Simulation summary

Within r²SCAN, Sr₂Mo₂CP₂ (space group C2/m) (+2% equibiaxial strain in (100)) is found to have a theoretical bandgap energy of 0.00 eV. As₂S₂Se (space group R3̄m) (in the unit cell of Sc₂S₂Se) was studied in SCAN, where its theoretical bandgap energy equals 0.66 eV. As measured, unstrained As2S2Se (amorphous) has an optical gap of 1.79 eV (298 K, glass; edge at 15% transmission, 0.178 cm thick (absorption about 8 cm-1), optical transmission). Within HSE, CdFe₂O₄ (space group Imma) (in the unit cell of MgFe₂O₄) is found to have a theoretical bandgap energy of 2.41 eV. As measured, CdFe2O4 (Fd-3m) has a band gap of 2.3 eV (n-type electrode). Within HSE, B₇N₃P₃As (space group Imm2) (+2.4% [001] uniaxial strain, lateral dimensions fixed) is found to have a theoretical bandgap energy of 1.27 eV. Within WC, SrAg₃Ga (space group I4mm) is found to have a theoretical bandgap energy of 0.00 eV. Within rev-vdW-DF2, CuSiO₃ (space group Pmma) (-2.4% equibiaxial strain in (001)) (remark: not the ground state) is found to have a theoretical bandgap energy of 0.26 eV. In experiments on unstrained CuSiO3 (dehydrated dioptase, R-3), the band gap is 3.52 eV (powder, 300 K, UV-VIS reflectance). Within HSE06+D3, C₆H₁₀INO₂ (space group P1̄) is found to have a theoretical bandgap energy of 5.03 eV. BaAg₂PbSSe₃ (space group Cm) was studied in GGA-PBEsol, where its theoretical bandgap energy equals 0.00 eV. CsRb₂MnO₄ (space group I4̄2m) was studied in ωB97X, where its theoretical bandgap energy equals 8.85 eV. Li₂GeF₆ (space group R3) was studied in HSE, where its theoretical bandgap energy equals 9.04 eV. NdAuIn₃ (space group I4mm) was studied in PBEsol+U, where its theoretical bandgap energy equals 0.00 eV. In6PAs5 (space group C222) was studied in SOGGA11 (remark: doubtful: the gap is so narrow that the bands may be crossed or inverted), where its theoretical bandgap energy equals 0.05 eV. NbPt₂ (space group Immm) was studied in LDA, where its theoretical bandgap energy equals 0.00 eV. Within PBEsol+D3, In₃Ga₄SbAs₆ (space group Cm) is found to have a theoretical bandgap energy of 0.00 eV. Within HSE06+D3(BJ), C₆Cl₄S₄ (space group P2₁/c) (uniaxially strained by -1.2% along [001]) is found to have a theoretical bandgap energy of 2.03 eV. La₃Cu₂Ge₄ (space group C2/m) (uniaxially strained by +2.4% along [100]) was studied in vdW-DF2, where its theoretical bandgap energy equals 0.00 eV.